PBE+D3(BJ) gives trigonal Hf1 S6 Sn1 Zr1 (space group No. 156) a mean atomic volume of 21.9 Å3/atom. GGA-PBEsol gives delta-NbN (at 10 GPa) a mean atomic volume of 10.2 Å3/atom. In the lab, NbN (Fm-3m) at ambient pressure shows a volume of 10.57 Å³/atom (diffraction). r2SCAN+D3(BJ) predicts that monoclinic Hf1 Pt1 S4 (space group No. 10) (+3% biaxial strain in the (100) plane) has a mean atomic volume of 21.3 Å3/atom. PET-OMat-S (machine-learned potential) gives bcc Fe a mean atomic volume of 11.4 Å3/atom. As measured, it has a volume of 11.64 Å³/atom (10 K, diffraction). PET-OMAD-S (machine-learned potential) gives orthorhombic Al2 Ga2 N3 P1 (space group No. 25) a mean atomic volume of 12.8 Å3/atom. PW91 gives tetragonal Hf1 N2 Zr1 (space group No. 123) (-0.8% biaxial strain in the (001) plane) a mean atomic volume of 11.8 Å3/atom. LDA gives rhombohedral Al2 As1 Sb1 (space group No. 160) a mean atomic volume of 25.3 Å3/atom. PET-MAD-S 1.6 (machine-learned potential) gives orthorhombic O2 Se1 Sn1 Ti1 (space group No. 25) (at 20 GPa) a mean atomic volume of 14.1 Å3/atom. PBE+D3(BJ) predicts that tetragonal Bi1 Ga3 P2 (space group No. 119) has a mean atomic volume of 23.9 Å3/atom. MEAM (force field) gives trigonal Fe2 Mn1 Ni9 (space group No. 164) (+4.5% biaxial strain in the (0001) plane) a mean atomic volume of 11.9 Å3/atom. TPSS gives cubic Co3 Fe1 (space group No. 221) a mean atomic volume of 10.8 Å3/atom. GGA-PBEsol predicts that CdSbInS4 (space group I-4) has a mean atomic volume of 26.3 Å3/atom.